According to PBEsol, Cu$_5$In in C2/m ((001)-plane biaxial strain: -3%) has a volume of 12.4 Å³ per atom.

According to HSE03, Sc$_2$TiCu$_3$ in Cmmm (remark: doubtful) has a volume of 16.6 Å³ per atom.

According to HSE06, ZnSi$_3$ in P-6m2 has a volume of 14.7 Å³ per atom.

At the r2SCAN+D3(BJ)-ATM level, In$_3$AlP$_4$ in I-42m shows a volume of 24.0 Å³ per atom.

According to SevenNet-l3i5 (machine-learned potential), ZnWN$_2$ in P6$_3$/mmc has a volume of 10.1 Å³ per atom.

According to HSE06, LuY₂La₃Sb₃As₃ in Cm has a volume of 29.2 Å³ per atom.

At the AM05 level, La$_2$NSeF in C2/m shows a volume of 21.9 Å³ per atom.

According to MACE-MPA-0+D3(BJ) (machine-learned potential), GaAlS$_3$ in Cmc2$_1$ has a volume of 19.4 Å³ per atom.

At the MACE-MPA-0 (machine-learned potential) level, Yb3LuCo8 in P-4m2 shows a volume of 14.9 Å³ per atom.

According to r2SCAN, ordered Rb₀.₂₅K₀.₅Na₀.₂₅Br in P2/m ((001) biaxial strain, ε = +3%) has a volume of 36.2 Å³ per atom.

According to WC, Ca$_2$SbH in P4/nmm has a volume of 22.2 Å³ per atom.

According to r2SCAN, KNa$_2$Au$_3$SbP in R3m ((0001)-plane biaxial strain: -0.8%) has a volume of 24.8 Å³ per atom.

According to r2SCAN, Al$_3$GaO$_6$ in Cm has a volume of 9.7 Å³ per atom.

At the MACE-MPA-0 (machine-learned potential) level, SrLa$_2$AlC in P4/mmm shows a volume of 27.8 Å³ per atom.

According to HSE06, hcp Au in P63/mmc (+1% uniaxial strain along [11-20]) has a volume of 17.7 Å³ per atom. In experiments on unstrained Au (P63/mmc), the volume is 17.77 Å³/atom (diffraction).

According to optB88-vdW, Hf2ZrS4Te2 in P3m1 has a volume of 25.2 Å³ per atom.

According to MS2, TaMoSi in P-62m has a volume of 15.1 Å³ per atom.

According to rev-vdW-DF2, AuPt in P-6m2 has a volume of 20.4 Å³ per atom.

At the PET-MAD-S 1.6+D3(BJ) (machine-learned potential) level, MgHg₄SSeTe₃ in Cm shows a volume of 30.9 Å³ per atom.

At the vdW-DF3-opt2 level, Mg$_2$Be$_4$S$_3$Se$_3$ in P3m1 shows a volume of 18.5 Å³ per atom.

According to PBEsol, SrRuSi$_3$ in I4mm has a volume of 17.8 Å³ per atom.

At the LAK level, PbSe$_2$ in I4/mcm (at p = 1 GPa) shows a volume of 28.4 Å³ per atom.

According to LDA, K$_2$GaScO$_4$ in P2/m has a volume of 12.4 Å³ per atom.

According to r2SCAN, SrMg$_2$NSb in P4/mmm has a volume of 20.6 Å³ per atom.